Simulation summary

When monoclinic AlCu in P2/m is calculated with N12, the atomic volume is 13.2 A^3/atom. Measurements on AlCu (C2/m) find a volume of 14.03 Å³/atom (diffraction).
When trigonal HfPtS8Ti2 in P3m1 is calculated with DFT (LDA), the atomic volume is 18.2 A^3/atom.
When tetragonal CaSi4Sr in I-4m2 is calculated with r2SCAN+SOC, the atomic volume is 21.6 A^3/atom.
We ran DFT (PBEsol) on tetragonal AlV3 in P4/mmm and found that its atomic volume is 13.5 A^3/atom.
When AuAgIn3Sn in Pmm2 is calculated with HISS, the atomic volume is 24.1 A^3/atom.
We ran hybrid DFT (HSE06) on orthorhombic NaSSeY in Cmmm and found that its atomic volume is 23.9 A^3/atom.
When tetragonal Pd2Si2Y in I4/mmm is calculated with DFT (PBEsol), the atomic volume is 16.6 A^3/atom.
We ran DFT (PBEsol) on cubic CuRhSnTi in F-43m and found that its atomic volume is 15.1 A^3/atom.
We ran DFT (PBEsol) on monoclinic AlNbO4 in P2/c (under biaxial strain of +2% in the (100) plane) and found that its atomic volume is 10.2 A^3/atom.
We ran DFT (r2SCAN) on trigonal C6Si5Sn in P3m1 (under biaxial strain of -0.8% in the (0001) plane) and found that its atomic volume is 11.1 A^3/atom.
We ran MACE-MPA-0+D3(BJ) (machine-learned potential) on rhombohedral Br2Sr2Te in R-3m (uniaxial strain ∥ [0001]: +2.25%) and found that its atomic volume is 37.0 A^3/atom.
We ran DFT (PBEsol) on rhombohedral AsLiSn in R-3m and found that its atomic volume is 21.8 A^3/atom.
We ran HSE06+D3 on triclinic Cl2HfS2 in P-1 and found that its atomic volume is 23.9 A^3/atom.
When SrSnSe2 in R-3m is calculated with DFT (r2SCAN), the atomic volume is 29.6 A^3/atom.
We ran PET-OMat-S (machine-learned potential) on orthorhombic CaGa4YZn2 in Amm2 and found that its atomic volume is 19.5 A^3/atom.
We ran DFT (PBEsol) on Hf2MgN in Cmcm and found that its atomic volume is 16.5 A^3/atom.
We ran r2SCAN+SOC on LaZn2Ge2 in P-3m1 and found that its atomic volume is 21.9 A^3/atom.
When orthorhombic CrNb7 in Cmmm is calculated with MS1, the atomic volume is 17.0 A^3/atom.
We ran DFT (r2SCAN) on rhombohedral Cu3HfS3Se in R3m and found that its atomic volume is 21.6 A^3/atom.
When tetragonal CaCu2S4Si in I-42m is calculated with PET-MAD-S 1.6 (machine-learned potential), the atomic volume is 19.4 A^3/atom.
We ran PET-OMat-S (machine-learned potential) on double perovskite Cl6Cs2NaY and found that its atomic volume is 32.4 A^3/atom. When it is measured, the volume is 30.97 Å³/atom (diffraction).
When tetragonal BNiRh2Y in P4/mmm is calculated with PET-MAD-S 1.6 (machine-learned potential), the atomic volume is 14.0 A^3/atom.
We ran r2SCAN+SOC on tetragonal InIr2SiSr2 in P4mm and found that its atomic volume is 24.4 A^3/atom.
When cubic Cl6GeKLi in F-43m is calculated with DFT (r2SCAN), the atomic volume is 24.9 A^3/atom.